Q: What does r²SCAN give for F1 N3 Na2 [C2/c, No. 15]?
A: The volumetric mass density is 2.28 g/cm^3, the decomposition energy (negative if stable) is 15 meV atom⁻¹ and the energy of cohesion is 3.96 eV atom⁻¹.

Q: What does r2SCAN+U give for Al1 Be1 Mn1 O4 [Pnma, No. 62]?
A: The volume is 8.8 Å³ per atom.

Q: What does r2SCAN with independent particles and HSE06's gap, at 589 nm give for Ba2 In1 La1 Se5 [Cmc2₁, No. 36] (gap: HSE06, wavelength: 589, thickness: 500)?
A: The refractive index at 589 nm is 2.71 and the birefringence at 589 nm is 0.151.

Q: What does r2SCAN+rVV10 give for C1 Ca2 [Fm3̄m, No. 225]?
A: The E_form is 0.21 eV atom⁻¹.

Task: estimate the PBE result for B6 Ni12 Sr1 [R3̄m, No. 166].
Answer: volume 10.4 Å³ per atom
When it is measured, the volume is 10.42 Å³/atom (diffraction).

Q: What does r2SCAN+U+rVV10 give for Cs1 Fe1 Ge1 O4 [P6₃, No. 173]?
A: The E_form is -1.89 eV atom⁻¹.

Q: What does r²SCAN give for Co7 Hf6 Ta4 [I4/mmm, No. 139]?
A: The calculated E_g is 0.00 eV.

Task: estimate the rev-vdW-DF2 result for S1 Sn1 [Ama2, No. 40].
Answer: net spin moment 0.00 μB per atom

Task: estimate the r2SCAN+rVV10 result for Ir1 Li1 S2 [P3̄m1, No. 164].
Answer: net spin moment 0.00 μB per atom

Task: estimate the r²SCAN result for RuIr2B2 [R3m] (no spin).
Answer: volume 11.2 Å³ per atom

Task: estimate the r²SCAN result for Be2 La1 Si2 [I4/mmm, No. 139].
Answer: bulk modulus 94 GPa

Q: What does r²SCAN give for half-Heusler LaPdBi?
A: The high-frequency dielectric constant ε_∞ (r2SCAN) is 19.01.